Computed values

Compound & Symmetry & System & Method & Remark & Result & experimental value \\
\hline
BiSc6As2Se3 & C2/m & - & r2SCAN & - & atomic volume 21.5 A^3/atom & - \\
rock-salt ZnO & Fm-3m & -0.5% uniaxial strain along [001] & LDA & - & elastic strain energy 0.117 meV atom⁻¹; uniaxial stress (+ tensile, − compressive) -0.803 GPa & - \\
rhombohedral Al4C3 & R-3m & [1-100], [0001] shear strain component = +3.38% & PBEsol & - & elastic strain energy 4.328 meV atom⁻¹; shear stress 3.588 GPa & - \\
CaSb2SnO6 & R3 & - & HSEsol & - & calculated VBM–CBM gap 4.28 eV & - \\
wurtzite BP & - & +1.6% uniaxial deformation along [0001], cell otherwise fixed & HSE06 & - & calculated VBM–CBM gap 1.81 eV & unstrained BP (F-43m): band gap 2.1 eV \\
CdLi2I4 & I-42m & - & r2SCAN & - & lowest ω_opt(Γ) (< 0 if imaginary) 39.71 cm^-1 & - \\
SnCuLiMgS4 & I-4 & (001) plane strained biaxially by +1% & RS-DDH+SOC & - & calculated lowest direct band-gap energy E_dir 2.473 eV & - \\
TiNiPt5 & P4/mmm & - & BEEF-vdW & - & formation energy -0.29 eV/atom & - \\
SnGeO2 & P4/nmm & - & HSE06 & - & calculated lowest direct band-gap energy E_dir 2.655 eV & - \\
OsNb11 & Immm & - & GFN1-xTB (tight binding) & - & atomic volume 18.3 A^3/atom & - \\
NiMoZrHf & P4mm & - & MACE-MPA-0 (machine-learned potential) & without LO-TO splitting & maximum zone-center phonon frequency (no LO-TO splitting) 199 cm^-1 & - \\
AgAlSiSe4 & I-4 & +1% uniaxial strain along [001] & r2SCAN & without LO-TO splitting & maximum zone-center phonon frequency (no LO-TO splitting) 416 cm^-1 & - \\
GaInScYN4 & Pm & - & HSE06 & - & calculated VBM–CBM gap 1.99 eV & - \\
AlNiPtTi & F-43m & - & HSE06 & - & density of states within about 0.2 eV of the Fermi energy 0.585 states/eV per atom; average band velocity magnitude at EF 4.093 10⁵ m/s & - \\
Ba4Zr3PbO12 & Im-3m & - & r2SCAN+rVV10 & - & atomic volume 14.9 A^3/atom & - \\
GaPdSc & P-6m2 & - & PET-OMat-S (machine-learned potential) & - & lowest ω_opt(Γ) (< 0 if imaginary) 90.01 cm^-1 & - \\